TlNbB2O6 (Pna21): theory against experiment

Volume: calculated: r2SCAN 13.7 Å³/atom | lab: 13.69 Å³/atom (diffraction)